Computed values

r2SCAN+U run on triclinic Ni1 O3 Ti1 (P1, #1) finished: average volume per atom = 10.4 Å^3/atom [observed: Ni1 O3 Ti1 (R-3): volume = 10.08 Å³/atom (diffraction)]
r2SCAN run on Na4CuF6 (P-1) finished: average volume per atom = 13.1 Å^3/atom
HSEsol run on Rb2LuScCl6 (P-3m1) finished: average volume per atom = 27.7 Å^3/atom
HSEsol run on tetragonal Ag2 As1 Rb1 (I4_1/amd, #141) finished: average volume per atom = 32.6 Å^3/atom
r2SCAN run on tetragonal Cr1 H4 Li4 O1 (I4/m, #87) finished: average volume per atom = 7.9 Å^3/atom
r2SCAN+rVV10 run on Mn2CrSbO6 (R3) finished: average volume per atom = 11.1 Å^3/atom [observed: Mn2CrSbO6 (P21/c): volume = 10.63 Å³/atom (300 K, diffraction)]
r2SCAN run on tetragonal Ba1 Rh2 Sn2 (I4/mmm, #139), non-spin-polarized finished: average volume per atom = 24.3 Å^3/atom
PBE run on trigonal B10 In2 Nb2 Ti5 (P3m1, #156), non-spin-polarized finished: average volume per atom = 11.1 Å^3/atom
r2SCAN run on monoclinic Bi1 I1 O2 Pb1 (P2_1/m, #11) finished: average volume per atom = 24.9 Å^3/atom
r2SCAN run on monoclinic Cs6 Fe4 O9 (C2, #5) finished: average volume per atom = 20.8 Å^3/atom
r2SCAN run on tetragonal Fe1 K1 O2 (I-42d, #122) finished: average volume per atom = 15.6 Å^3/atom [observed: Fe1 K1 O2 (Pbca): volume = 15.55 Å³/atom (diffraction)]
r2SCAN+rVV10 run on orthorhombic Au4 Se3 Tl2 (Pmmn, #59) finished: average volume per atom = 25.0 Å^3/atom